DFT results

Calculations on Pb4SnSe3S2 (space group No. 8) with PET-OMAD-S (machine-learned potential) yield a V/N of 26.9 Å³ per atom.
Calculations on La3Y2GaSe4 (lanthanum yttrium gallium selenide) (space group No. 8) with PET-OMAD-S (machine-learned potential) yield a V/N of 26.3 Å³ per atom.
Calculations on the Ba-Pt-Au-Al compound Ba2PtAuAl4 (space group No. 38) with PET-OMAD-S (machine-learned potential) yield a V/N of 24.2 Å³ per atom.
With r²SCAN, we obtain for CuMoO4-III (remark: not the ground state) a V/N of 11.1 Å³ per atom. When CuMoO4 (P-1) is measured, the volume is 11.13 Å³/atom (diffraction).
Calculations on the Cr-Ru-Al compound CrRu5Al4 (space group No. 123) with SevenNet-l3i5 (machine-learned potential) yield a V/N of 13.5 Å³ per atom.
With optPBE-vdW, we obtain for RbInBr2 (space group C2/c) (remark: doubtful: it relaxed to a cell whose proportions differ from the given one's by over 8%) a V/N of 39.8 Å³ per atom.
Calculations on the Ba-Mn-Al-In compound BaMnAlIn2 (space group No. 123) with r²SCAN yield a V/N of 24.8 Å³ per atom.
Calculations on ordered Ta2Se0.5S0.5 (space group No. 74) with r2SCAN+D3(BJ) yield a V/N of 18.0 Å³ per atom.
With MACE-MPA-0 (machine-learned potential), we obtain for La3YSb3Bi (space group No. 71) a V/N of 34.4 Å³ per atom.
Calculations on Sc2Ni2Pd2ZnCd (space group No. 115) with r²SCAN yield a V/N of 15.5 Å³ per atom.
Calculations on Hf2NbGe (hafnium niobium germanide) (space group No. 123) with r²SCAN yield a V/N of 18.8 Å³ per atom.
With r²SCAN, we obtain for In6As5P (space group No. 157) a V/N of 28.0 Å³ per atom.